Simulation summary

Formula & Space group & Case & measured & Theory & Volume [Å³ per atom] \\
\hline
tetragonal Ti$_{3}$Mo$_{5}$ & P4/mmm & - & - & PET-OMat-S (machine-learned potential) & 16 \\
rhombohedral Pb$_{3}$MgSe$_{4}$ & R-3m & [1-100] axis strained uniaxially by +1.5% & - & GGA-PBEsol & 27 \\
orthorhombic W$_{3}$VSi$_{8}$ & Cmmm & - & - & GGA-PBEsol & 13 \\
orthorhombic TeSeO$_{4}$ & Ima2 & biaxially strained by -4.5% in the (100) plane & unstrained TeSeO4 (P1): volume = 15.14 Å³/atom (diffraction) & PET-OMAD-S (machine-learned potential) & 14 \\
tetragonal La$_{2}$Pt$_{2}$CuAuZn$_{4}$ & P-4m2 & [110] axis strained uniaxially by +0.75% & - & GGA-PBEsol & 19 \\
rhombohedral BaCuZn$_{2}$ & R3m & - & - & AM05 & 23 \\
trigonal ordered In$_{0.5}$Ga$_{0.5}$S & P3m1 & - & - & MACE-MPA-0+D3(BJ) (machine-learned potential) & 24 \\
rhombohedral UCdO$_{4}$ & R-3m & - & UCdO4 (Cmmm): volume = 14.09 Å³/atom (diffraction) & GGA-PBEsol & 12 \\
cubic CrAl$_{12}$ & Im-3 & - & - & SevenNet-l3i5 (machine-learned potential) & 16 \\
triclinic C$_{10}$H$_{15}$N$_{3}$S$_{8}$ & P1 & - & - & vdW-DF2 & 14 \\
hexagonal Be$_{2}$Hf & P6/mmm & - & - & GGA-PBEsol & 13 \\
Sn3PtS8 & P-3m1 & - & - & vdW-DF2 & 24 \\
rhombohedral Mn$_{2}$Pd$_{4}$InAs & R-3m & - & - & GGA-PBEsol & 15 \\
hexagonal Mg$_{2}$RuAl & P6$_{3}$/mmc & - & - & TM & 17 \\
monoclinic In$_{5}$GaN$_{2}$As$_{4}$ & Cm & - & - & r²SCAN & 23 \\
monoclinic C$_{2}$H$_{12}$Ga$_{2}$N$_{2}$ & P2$_{1}$/c & under 2 GPa & - & rVV10 & 8 \\
orthorhombic Si$_{7}$GeSn$_{6}$ & Imm2 & under 4 GPa & - & GAM & 25 \\
tetragonal Ta$_{2}$Si & I4/mmm & - & - & SOGGA & 16 \\
delafossite PdCoO$_{2}$ & R-3m & - & - & r²SCAN & 10 \\
triclinic KSeO$_{4}$ & P-1 & - & - & GGA-PBEsol & 17 \\
tetragonal Zr$_{2}$CoPtCu$_{2}$In$_{2}$ & P-4m2 & - & - & r²SCAN & 17 \\
monoclinic Y$_{2}$Co$_{2}$CAl$_{2}$ & C2/m & - & - & PET-OMat-S (machine-learned potential) & 17 \\
BaVI4 & P2/m & - & - & PET-OMat-S+D3(BJ) (machine-learned potential) & 39 \\
rhombohedral Y$_{4}$Li$_{2}$InGa & R-3m & - & - & MS0 & 25 \\